Calculated properties

Task: estimate the DFT-r2SCAN result for In1 Rh2 Sc2 (Immm, #71).
Answer: unscreened Drude ħω_p 4.28 eV, minimum unscreened plasma energy over polarizations 3.28 eV, lowest plasmon energy ħω_pl 11.99 eV, fraction of incident sunlight absorbed by an opaque specimen 45 %, visible light transmittance of a 10 nm film 25 % and bandwidth of hyperbolic dispersion 0.00 eV

Task: estimate the DFT-r2SCAN result for Ni1 Si1 (C2/m, #12).
Answer: unscreened Drude ħω_p 5.80 eV, minimum unscreened plasma energy over polarizations 5.13 eV, lowest plasmon energy ħω_pl 21.02 eV, fraction of incident sunlight absorbed by an opaque specimen 46 %, visible light transmittance of a 10 nm film 26 % and bandwidth of hyperbolic dispersion 0.00 eV
As measured, Ni1 Si1 (Pnma) has a plasma energy of 3.8 eV (Drude fit to optical constants).

Q: What does DFT-r2SCAN give for Cu1 Nb1 Pt1 Rh1 (I4̄m2, #119)?
A: The unscreened Drude ħω_p is 5.19 eV, the minimum unscreened plasma energy over polarizations is 4.64 eV, the lowest plasmon energy ħω_pl is 13.14 eV, the fraction of incident sunlight absorbed by an opaque specimen is 43 %, the visible light transmittance of a 10 nm film is 16 % and the bandwidth of hyperbolic dispersion is 0.00 eV.

Q: What does DFT-r2SCAN give for Pd4 Pt1 Ti1 (C2/m, #12)?
A: The unscreened Drude ħω_p is 4.59 eV, the minimum unscreened plasma energy over polarizations is 4.33 eV, the lowest plasmon energy ħω_pl is 8.45 eV, the plasmonic figure of merit −ε′/ε″ at 633 nm is 0.18, the fraction of incident sunlight absorbed by an opaque specimen is 33 % and the visible light transmittance of a 10 nm film is 13 %.

Task: estimate the DFT-r2SCAN result for Ga5 In4 (I4/mmm, #139).
Answer: unscreened Drude ħω_p 9.20 eV, minimum unscreened plasma energy over polarizations 8.99 eV, lowest plasmon energy ħω_pl 12.25 eV, plasmonic figure of merit −ε′/ε″ at 633 nm 2.4, fraction of incident sunlight absorbed by an opaque specimen 9 % and visible light transmittance of a 10 nm film 10 %

Q: What does DFT-r2SCAN give for Ba1 Ga1 Ir2 Si1 (P4/nmm, #129)?
A: The unscreened Drude ħω_p is 3.70 eV, the minimum unscreened plasma energy over polarizations is 3.45 eV, the lowest plasmon energy ħω_pl is 12.81 eV, the fraction of incident sunlight absorbed by an opaque specimen is 45 %, the visible light transmittance of a 10 nm film is 26 % and the bandwidth of hyperbolic dispersion is 0.00 eV.

Q: What does DFT-r2SCAN give for Ga2 N2 Ta1 Ti3 (P3m1, #156)?
A: The unscreened Drude ħω_p is 3.67 eV, the minimum unscreened plasma energy over polarizations is 2.48 eV, the lowest plasmon energy ħω_pl is 16.14 eV, the fraction of incident sunlight absorbed by an opaque specimen is 45 %, the visible light transmittance of a 10 nm film is 19 % and the bandwidth of hyperbolic dispersion is 0.00 eV.

Q: What does DFT-r2SCAN give for Hf2 Ni1 Pd1 (C2/m, #12)?
A: The unscreened Drude ħω_p is 3.15 eV, the minimum unscreened plasma energy over polarizations is 2.40 eV, the lowest plasmon energy ħω_pl is 14.29 eV, the plasmonic figure of merit −ε′/ε″ at 633 nm is 0.08, the fraction of incident sunlight absorbed by an opaque specimen is 42 % and the visible light transmittance of a 10 nm film is 28 %.